DFT results

compound	symmetry	theory	result	expt.
YNi3Sn2	P6/mmm	DFT-r2SCAN	net magnetic moment 0.00 μB per atom	-
D022-TiGa3	-	DFT-PBE	bulk modulus 100 GPa	-
RbPtIn3Pb	Pmm2	DFT-HSE06	volume 34.0 Å³ per atom	-
LiBaNbS4	I-4, no. 82	r²SCANh	calculated band gap 2.74 eV	-
Ba4MgSb2Te2	P-4m2, no. 115	DFT-HSE06	calculated least direct gap 0.42 eV; density 4.91 g/cm³	-
BaNiN	P42/mmc, no. 131	r²SCAN+rVV10	volume 18.3 Å³ per atom	BaNiN (Pnma): volume = 19.89 Å³/atom (diffraction)
ScHfAl4	F-43m, no. 216	DFT-r2SCAN	calculated band gap 0.00 eV	-
PaOBrF2	Pnma	r²SCAN+rVV10	density 7.07 g/cm³; cohesive energy 6.01 eV/atom	-
CsAuHg	Imm2	r²SCAN+rVV10	formation energy -0.24 eV per atom	-
KPdCrF6	Pmmm, no. 47	r²SCAN+U	largest atomic moment 2.45 μB; magnetisation 0.00 T; lead of parallel spins over the best other order -83 meV per magnetic atom	-
Heusler GdAu2Cd	-	DFT-r2SCAN	volume 21.2 Å³ per atom	-
SrWMoO7	Aem2, no. 39	DFT-r2SCAN	net magnetic moment 0.00 μB per atom	-